First-principles data

compound	symmetry	system	functional	remark	result	measured
Sn3ReS6Se2	P3m1	-	PBE+D3(BJ)	-	density of states within about 0.4 eV of the Fermi level 0.275 states/eV per atom	-
Pt3S2Se4	Cm	-	LDA	-	density of states within about 0.2 eV of the Fermi level 0.199 states/eV per atom	-
Sc4Al3N7	R-3m	-4.5% biaxial strain in the (0001) plane, other dimensions held	PBEsol	-	energy relative to the unstrained cell 83.16 meV/atom; mean in-plane stress, positive in tension -32.45 GPa	-
Li2CuW2O8	P-1	-1.5% uniaxial strain along [100]	PBE	-	electron effective mass 1.14 electron masses	-
Ta2WMoAl12	Pmmm	+1.5% shear strain between [001] and [010]	PBEsol	-	mean distance to the nearest neighbour 2.695 Å; shortest distance from W to its first shell of neighbours 2.694 Å; longest distance from W to its first shell of neighbours 2.834 Å	-
Li2SbNbO6	R-3	-2% uniaxial strain along [11-20]	PW91	-	theoretical band gap 2.88 eV	-
Sr2ZrHfO6	Pmm2	-	WC	-	electron effective mass 0.56 electron masses	-
WSSe	-	two-dimensional crystal, -0.5% biaxial strain in its plane	PBE	-	energy relative to the unstrained cell 0.835 meV/atom; mean in-plane stress, positive in tension -0.802 N/m	-
Ir3CuAl12	Pmm2	-	r2SCAN	-	volume 15.2 Å³ per atom	-
Cd2SSe	P3m1	+1% uniaxial strain along [0001]	PBE+D3(BJ)	-	volume 26.7 Å³ per atom	-
InGaSb2	P3m1	+3% shear strain between [11-20] and [1-100]	PBEsol	-	mean distance to the nearest neighbour 2.693 Å; shortest distance from In to its first shell of neighbours 2.771 Å; longest distance from In to its first shell of neighbours 2.822 Å	-
SrPbTi2O6	Pmm2	-	PBE+U	-	volume 12.6 Å³ per atom	-
cubic ReO3	-	+0.5% biaxial strain in the (110) plane	WC	without LO-TO splitting	highest zone-center phonon 737 cm⁻¹	-
Pb2SbTaO6	Pmm2	-	r2SCAN+rVV10	-	electron effective mass 0.51 electron masses	-
IrCo2Cu2Al10	P4mm	-	rSCAN	-	density of states within about 0.4 eV of the Fermi level 0.411 states/eV per atom	-
2H-WSe2	-	-1.2% biaxial strain in the (0001) plane	PET-OMAD-S+D3(BJ) (machine-learned potential)	-	energy relative to the unstrained cell 4.497 meV/atom; mean in-plane stress, positive in tension -3.238 GPa	-
SnF2	Fm-3m	on the lattice of PbF2	GW (G0W0@PBE)	-	theoretical band gap 4.97 eV	-
HfZrO4	I41/a	-	PBE	-	lattice constant a 5.099 Å; lattice constant c 10.51 Å; density 8.111 g/cm³; mean distance to the nearest neighbour 2.065 Å; shortest distance from O to its first shell of neighbours 2.061 Å; longest distance from O to its first shell of neighbours 2.082 Å	-
CsRbBa2Cl6	P4/mmm	-	PET-OMAD-S+D3(BJ) (machine-learned potential)	-	volume 40.2 Å³ per atom	-
AsSbI6	R3	-	PET-MAD-S 1.6+D3(BJ) (machine-learned potential)	-	elastic constant C44 7.20 GPa; Poisson's ratio (Hill average) 0.223	-
Hf2Ta5C7	I4/mmm	-	SevenNet-0 (machine-learned potential)	-	shear modulus (Hill average) 136.3 GPa; Young's modulus (Hill average) 356.5 GPa; elastic constant C11 478.6 GPa; elastic constant C12 287.8 GPa; elastic constant C13 157.1 GPa; elastic constant C33 613.9 GPa	-
HfZrSe4	Pmmn	-	PBE0	-	theoretical band gap 1.71 eV	-
Rb2PdC2	P-3m1	-	PBEsol	-	density 3.874 g/cm³; mean distance to the nearest neighbour 2.155 Å; lattice constant a 5.339 Å; lattice constant c 5.233 Å; mean distance from the Rb site to its 3 nearest neighbours 3.126 Å	a = 5.36 Å (295 K, synchrotron powder diffraction)
WSi	P-6m2	-	PBE	without LO-TO splitting	highest zone-center phonon 394 cm⁻¹	-